First-principles data

We ran HSE06 on Pt incorporated on the Y sublattice (Pt_Y) in wakefieldite (YVO4) (site fraction 1/6) and found that its theoretical widest gap near the Fermi level is 2.154 eV, its theoretical gap between filled and empty levels is 2.154 eV, its net spin moment of the cell is 1 μB and its largest spin moment on one atom is 0.514 μB. When undoped YVO4 (I41/amd) is measured, the band gap is 3.8 eV.

We ran HSE06 on neutral antisite Cd on the Zn sublattice (Cd_Zn) (site 3 of 5) in monoclinic CdZn5SeTe5 [Cm, monoclinic] (periodic cell with 36 atoms) and found that its theoretical widest gap near the Fermi level is 1.788 eV and its theoretical gap between filled and empty levels is 1.788 eV.

We ran HSEsol on monoclinic MgO8Cl2 [P2_1/c, monoclinic] and found that its theoretical widest gap near the Fermi level is 8.135 eV and its theoretical gap between filled and empty levels is 8.135 eV.

When Ta substituting for Hf (site 2 of 2) in a sheet of Hf3Ti2Se10 (1 in 6) is calculated with r²SCAN, the theoretical widest gap near the Fermi level is 0.306 eV and the theoretical gap between filled and empty levels is 0.000 eV.

We ran PBEsol on the neutral O vacancy (V_O) (4-fold site) in monoclinic CuTi2O5 [C2/c, monoclinic] (periodic cell with 32 atoms) and found that its theoretical widest gap near the Fermi level is 0.865 eV and its theoretical gap between filled and empty levels is 0.000 eV.

We ran PBEsol on V substituting for S in RbTlS2O8 [R32] (1 in 8) and found that its theoretical widest gap near the Fermi level is 2.245 eV and its theoretical gap between filled and empty levels is 0.000 eV.

We ran N12-SX on Mg incorporated on the Ni sublattice (Mg_Ni) (site 1 of 2) in α-NiMoO4 [C2/m, monoclinic] (site fraction 1/4) and found that its theoretical widest gap near the Fermi level is 3.795 eV, its theoretical gap between filled and empty levels is 3.795 eV, its net spin moment of the cell is 6 μB and its largest spin moment on one atom is 1.699 μB. Experiment gives undoped NiMoO4 (C2/m) a band gap of 2.2 eV.

We ran LDA on orthorhombic ordered W0.25Mo0.75S1.5Se0.5 [Imm2, orthorhombic] and found that its theoretical widest gap near the Fermi level is 0.721 eV and its theoretical gap between filled and empty levels is 0.721 eV.

We ran PBE0-1/3 on a neutral S vacancy (site 1 of 3) in Mg2Zn3S5 [I-4m2] (50-atom cell) and found that its theoretical widest gap near the Fermi level is 4.188 eV and its theoretical gap between filled and empty levels is 4.188 eV.

We ran r2SCANh on Fe incorporated on the Te sublattice (Fe_Te) in α-TeO2 [P4_12_12, tetragonal] (site fraction 1/16) and found that its theoretical widest gap near the Fermi level is 1.306 eV, its theoretical gap between filled and empty levels is 1.306 eV, its net spin moment of the cell is 4 μB and its largest spin moment on one atom is 3.197 μB. In experiments on undoped TeO2 (α, P41212), the optical gap is 3.75 eV.

We ran GW (G0W0@HSE06) on triclinic LiCl2 [P-1, triclinic] and found that its theoretical widest gap near the Fermi level is 6.333 eV and its theoretical gap between filled and empty levels is 6.333 eV.

When Cd incorporated on the Zn sublattice (Cd_Zn) in tetragonal ZnAl2Te4 [P-42m, tetragonal] (site fraction 1/4) is calculated with HSE06, the theoretical widest gap near the Fermi level is 2.288 eV and the theoretical gap between filled and empty levels is 2.288 eV.

When the neutral Se vacancy (V_Se) (site 1 of 3) in monoclinic Zn7S4Se3 [Cm, monoclinic] (periodic cell with 28 atoms) is calculated with DD-r2SCANH, the theoretical widest gap near the Fermi level is 2.815 eV and the theoretical gap between filled and empty levels is 2.815 eV.

When rhombohedral Mg2Co3CuO8 [R3m, rhombohedral] is calculated with r2SCAN0 (remark: doubtful), the theoretical widest gap near the Fermi level is 2.273 eV.

We ran MS-B86bl on monoclinic Cu2ZnSiSe2Te2 [C2, monoclinic] and found that its theoretical widest gap near the Fermi level is 0.606 eV and its theoretical gap between filled and empty levels is 0.606 eV.

We ran HSE06 on Se incorporated on the N sublattice (Se_N) in trigonal Y2CN2O2 [P-3m1, trigonal] (site fraction 1/18) and found that its theoretical widest gap near the Fermi level is 3.705 eV, its theoretical gap between filled and empty levels is 0.763 eV, its net spin moment of the cell is 1 μB and its largest spin moment on one atom is 0.285 μB.

We ran HSE06 on Mo4SeTe7 [Cm] and found that its theoretical widest gap near the Fermi level is 1.124 eV and its theoretical gap between filled and empty levels is 1.124 eV.

When YBO2Se [Cmc21] is calculated with mBEEF, the theoretical widest gap near the Fermi level is 3.001 eV and the theoretical gap between filled and empty levels is 3.001 eV. Measurements on it find a band gap of 3.45 eV (optical).

We ran HSE06 on Nb incorporated on the Te sublattice (Nb_Te) in tetragonal Ba2CuTeO6 [I4/mmm, tetragonal] (site fraction 1/4) (remark: doubtful) and found that its theoretical widest gap near the Fermi level is 1.342 eV.

When monoclinic Mg2V2O7 [C2/m, monoclinic] is calculated with LDA, the theoretical widest gap near the Fermi level is 2.589 eV and the theoretical gap between filled and empty levels is 2.589 eV.

When a neutral Te vacancy in TeO3 [P6322] (48-atom cell) is calculated with HSE06, the theoretical widest gap near the Fermi level is 1.952 eV, the theoretical gap between filled and empty levels is 1.952 eV, the net spin moment of the cell is 6 μB and the largest spin moment on one atom is 0.835 μB. Measurements on undoped TeO3 (R-3c) find an optical gap of 3.1 eV (at an unstated temperature, by diffuse reflectance).

When trigonal Pb3TiSn2O9 [P3m1, trigonal] is calculated with HSE06, the theoretical widest gap near the Fermi level is 3.877 eV and the theoretical gap between filled and empty levels is 3.877 eV.

When Ba incorporated on the La sublattice (Ba_La) in monoclinic K2AcLaS4 [P2/m, monoclinic] (site fraction 1/4) is calculated with MS-PBEl, the theoretical widest gap near the Fermi level is 3.208 eV and the theoretical gap between filled and empty levels is 0.000 eV.

When Ag incorporated on the Hg sublattice (Ag_Hg) in trigonal HgZn2S2Se [P3m1, trigonal] (site fraction 1/4) is calculated with r²SCAN (remark: doubtful: the moment doesn't fit the electron count, so bands are partly filled on this k-mesh), the theoretical widest gap near the Fermi level is 0.995 eV and the theoretical gap between filled and empty levels is 0.000 eV.

We ran PBE0-1/3 on Sb substituting for Bi in K2InBiBr6 [R3] (1 in 4) and found that its theoretical widest gap near the Fermi level is 3.535 eV and its theoretical gap between filled and empty levels is 3.535 eV.

When C40 CrSi2 is calculated with AM05, the theoretical widest gap near the Fermi level is 0.324 eV and the theoretical gap between filled and empty levels is 0.324 eV. When it is measured, the band gap is 0.35 eV (C40, single crystal).

We ran HSE06 on Pt incorporated on the Ir sublattice (Pt_Ir) (site 2 of 2) in rhombohedral Mg3IrO6 [R-3, rhombohedral] (site fraction 1/4) (remark: not the ground state; doubtful) and found that its theoretical widest gap near the Fermi level is 0.629 eV, its theoretical gap between filled and empty levels is 0.629 eV, its net spin moment of the cell is 3 μB and its largest spin moment on one atom is 1.727 μB.

We ran r²SCAN on a neutral Si-on-Ti antisite in Ti2Si3C5 [Imm2] (50-atom cell) and found that its theoretical widest gap near the Fermi level is 1.324 eV and its theoretical gap between filled and empty levels is 1.324 eV.

When neutral antisite Al on the Cu sublattice (Al_Cu) in monoclinic CuCdAlS3 [Cm, monoclinic] (periodic cell with 36 atoms) is calculated with PBEsol, the theoretical widest gap near the Fermi level is 0.596 eV and the theoretical gap between filled and empty levels is 0.000 eV.

When Nb incorporated on the Ag sublattice (Nb_Ag) in tetragonal AgGaS2 (site fraction 1/8) is calculated with r²SCAN, the theoretical widest gap near the Fermi level is 1.280 eV and the theoretical gap between filled and empty levels is 0.000 eV. Experiment gives undoped AgGaS2 (chalcopyrite, I-42d) a band gap of 2.7 eV (298 K).

We ran HSE06 on Se incorporated on the O sublattice (Se_O) in scheelite-type LuVO4 [I4_1/a, tetragonal] (3.12% Se doping) and found that its theoretical widest gap near the Fermi level is 2.594 eV and its theoretical gap between filled and empty levels is 2.594 eV. Experimentally, undoped LuVO4 (I41/amd) has a band gap of 3.76 eV (optical absorption).

We ran MGGAC on the neutral Cr vacancy (V_Cr) in monoclinic YCrO4F [C2/m, monoclinic] (periodic cell with 28 atoms) and found that its theoretical widest gap near the Fermi level is 1.577 eV and its theoretical gap between filled and empty levels is 0.402 eV.